First-principles data

## Al2PSb (R-3m)
DFT (PBEsol) results
remark: doubtful
Fermi-surface average of vF: 8.693 10⁵ m/s

## copper scandium aluminum oxide (Cu3Sc2AlO6) (C2/m)
r2SCAN meta-GGA results
frequency of the highest optical mode at Γ in the computed cell: 729.0 cm-1
enthalpy of mixing ΔH_mix from the R-3m end members CuAlO2 and CuScO2: 32.29 meV/atom

## InB2AsSb2 (P3m1)
r2SCAN meta-GGA results
ΔEf: 0.2 eV per atom

## Ba4CaTe5 (I4/mmm), +0.8% biaxial strain in the (110) plane
HSE06 hybrid DFT results
remark: without LO-TO splitting
maximum zone-center phonon frequency (no LO-TO splitting): 160 cm-1

## zinc mercury sulfide (Zn3HgS4) (Cmmm)
r2SCAN meta-GGA results
lowest optical-branch frequency at the BZ center (negative for an imaginary mode): -131.5 cm-1

## HgCd3S2Te2 (P3m1)
SG4 results
remark: without LO-TO splitting
maximum zone-center phonon frequency (no LO-TO splitting): 274 cm-1

## CsK2Br3 (P-3m1)
rSCAN results
conduction-band effective mass: 0.38 m_0

## MgScTiCSn (Pmmm), +1.5% uniaxial strain along [010]
r2SCAN meta-GGA results
remark: without LO-TO splitting
maximum zone-center phonon frequency (no LO-TO splitting): 567 cm-1

## lithium magnesium phosphide (LiMgP) (R-3m)
DFT (PBEsol) results
lowest optical-branch frequency at the BZ center (negative for an imaginary mode): 140.9 cm-1
average ε∞: 6.887
isotropically averaged refractive index n(λ → ∞): 2.624

## Ta-Nb-Cr-Mo compound TaNb2Cr2Mo (Cmmm), +1.2% biaxial strain in the (010) plane
HSE06 hybrid DFT results
mean atomic volume: 16 A^3/atom

## Au-Cu-In compound Au2Cu3In (P-6m2), on the lattice of Au2Ag3In
HSE06 hybrid DFT results
remark: doubtful: a control may not isolate what it is meant to, or may not be quite as described
density of states within about 0.2 eV of the Fermi energy: 0.266 states/eV per atom

## In3Al3Sb2As4 (P3m1), -3% biaxial strain in the (11-20) plane
SG4 results
remark: doubtful: the gap is so narrow that the bands may be crossed or inverted
calculated band gap Eg: 0.1 eV

## IGZO (R3m), -1% biaxial strain in the (0001) plane
r2SCAN meta-GGA results
calculated band gap Eg: 1.7 eV
experiment: unstrained InGaZnO4 (phase not stated): band gap = 3.4 eV

## lithium silver fluoride (LiAg4F5) (I4/m)
MS-B86bl results
remark: doubtful: it includes the strain energy of another functional's geometry
ΔEf: -1.2 eV per atom

## cesium gold iodide (Cs3AuI2) (I4/mmm)
HISS+SOC results
C13: 2.38 GPa
C33: 21.16 GPa
C44: 2.42 GPa
polycrystalline Poisson's ratio ν (Hill average): 0.288
longitudinal sound speed in the polycrystalline material: 1.868 km s⁻¹
transverse wave speed cT in a polycrystalline solid: 1.020 km s⁻¹

## CrB-type scandium monosilicide, -1% uniaxial strain along [010]
DFT (PBEsol) results
remark: without LO-TO splitting
maximum zone-center phonon frequency (no LO-TO splitting): 402 cm-1

## Mg-Sc-Zr compound MgScZr (I4mm)
r2SCAN meta-GGA results
ΔEf: -0.1 eV per atom

## hafnium titanium selenide (HfTiSe4) (C2/m), on the lattice of HfSnSe4
r2SCAN+rVV10 results
lowest optical-branch frequency at the BZ center (negative for an imaginary mode): -80.12 cm-1

## In4NAs3 (Amm2), -0.75% biaxial strain in the (001) plane
r2SCAN meta-GGA results
mean atomic volume: 25 A^3/atom

## KScO2 (P63/mmc), on the lattice of RbScO2
SCAN results
calculated smallest direct gap: 4.509 eV

## copper cadmium gallium telluride (CuCd2GaTe4) (I-4)
DFT (PBEsol) results
elastic Debye temperature θD: 191.7 K

## GaBi3SeTe5 (Pm)
r2SCAN+SOC results
remark: doubtful: the gap is so narrow that the bands may be crossed or inverted
calculated smallest direct gap: 0.308 eV

## Mg2Cd3S3Se2 (R3m)
OFR2 results
mean atomic volume: 25 A^3/atom

## hexagonal graphite (carbon), +3.6% shear strain between [11-20] and [0001]
DFT-LDA results
E(ε) − E(0): 0.167 meV/atom
shear stress σs: 0.174 GPa

## Ba-Pd-Cd-Ga compound BaPdCdGa (R3m)
DFT (PBEsol) results
ΔEf: -0.5 eV per atom

## Cs5H3F2 (C2/m), +2.4% biaxial strain in the (001) plane
DFT-LDA results
calculated smallest direct gap: 2.553 eV

## Ta-Ni-Al compound TaNi2Al (P4/mmm)
PET-OMat-S (machine-learned potential) results
K0: 180 GPa

## Pb4GeSn3 (Amm2), -2.4% biaxial strain in the (010) plane, other dimensions held
DFT (PBEsol) results
remark: without LO-TO splitting
maximum zone-center phonon frequency (no LO-TO splitting): 201 cm-1

## iron manganese boride (FeMn3B2) (Fmm2), +2% biaxial strain in the (001) plane
DFT-LDA results
density of states within about 0.2 eV of the Fermi energy: 1.064 states/eV per atom
E(ε) − E(0): 7.741 meV/atom
mean biaxial stress (tension positive): 7.943 GPa

## copper aluminum disulfide (P63/mmc)
r2SCAN+D3(BJ)-ATM results
remark: without LO-TO splitting
maximum zone-center phonon frequency (no LO-TO splitting): 510 cm-1
experiment: CuAlS2 (I-42d): highest zone-centre phonon = 446 cm⁻¹ (single crystal, 300 K, Raman scattering)

## potassium indium bromide (K3InBr4) (I4/mmm), +2.4% biaxial strain in the (001) plane
DSH results
calculated smallest direct gap: 4.571 eV

## SnGeSeTe (P21/m)
rVV10 results
ΔEf: -0.2 eV per atom